DFT results

MS-B86bl run on TaTiV5Pd (Immm) finished: density of states within about 0.2 eV of the Fermi level = 1.481 states/eV per atom
PET-MAD-S 1.6+D3(BJ) (machine-learned potential) run on HgMg3S3Te (P3m1) finished: shear modulus (Hill average) = 16.48 GPa, Young's modulus (Hill average) = 44.67 GPa, elastic constant C11 = 74.50 GPa, elastic constant C12 = 42.52 GPa, elastic constant C13 = 36.87 GPa, elastic constant C33 = 80.72 GPa
PET-OMat-S (machine-learned potential) run on Ga2Al5P7 (R3m) finished: bulk modulus = 80 GPa
PBEsol+DMFT run on Ni2AuIn2 (P3m1) finished: largest lasting moment of a d shell in the paramagnet = 0.063 μB, largest instantaneous moment of a d shell = 0.963 μB, mass enhancement of the quasiparticles = 1.260
PET-OMat-S (machine-learned potential) run on TiZr3Rh4 (Pmmm) finished: shear modulus (Hill average) = 33.89 GPa, Young's modulus (Hill average) = 95.01 GPa, Poisson's ratio (Hill average) = 0.402, longitudinal speed of sound in a polycrystal = 4.835 km/s, transverse speed of sound in a polycrystal = 1.958 km/s, elastic Debye temperature = 255.6 K
B3PW91 run on BiSbSi2O7 (C2) finished: computed band gap = 3.75 eV
r2SCAN meta-GGA run on ZnSiPAs (Cc) finished: lowest optical phonon at the zone centre (negative if imaginary) = 93.51 cm⁻¹
DFT (PBEsol) run on RbYbSe2 (R-3m) finished: density = 6.034 g/cm³, mean distance to the nearest neighbour = 2.957 Å, lattice constant a = 4.105 Å, lattice constant c = 23.56 Å, mean distance from the Yb site to its 6 nearest neighbours = 2.819 Å [experiment: a = 4.137, c = 23.643 Å (single crystal, 200 K, single-crystal X-ray diffraction)]
r2SCAN meta-GGA run on BaMgCu (P4/nmm) finished: lattice constant a = 4.354 Å, lattice constant c = 9.607 Å, density = 4.107 g/cm³, mean distance to the nearest neighbour = 2.949 Å, shortest distance from Mg to its first shell of neighbours = 2.729 Å, longest distance from Mg to its first shell of neighbours = 3.078 Å
r2SCAN meta-GGA run on VMo3S7Se (P3m1), on the lattice of TaMo3S7Se finished: magnetic moment = 0.08 μB/atom
HSE06 hybrid DFT run on Sb2AsTe (R-3m) finished: computed band gap = 0.00 eV
rMS-RPBEl run on Mg2MnCl6 (C2/m), spins ferromagnetic (remark: doubtful) finished: electron effective mass = 2.24 m_e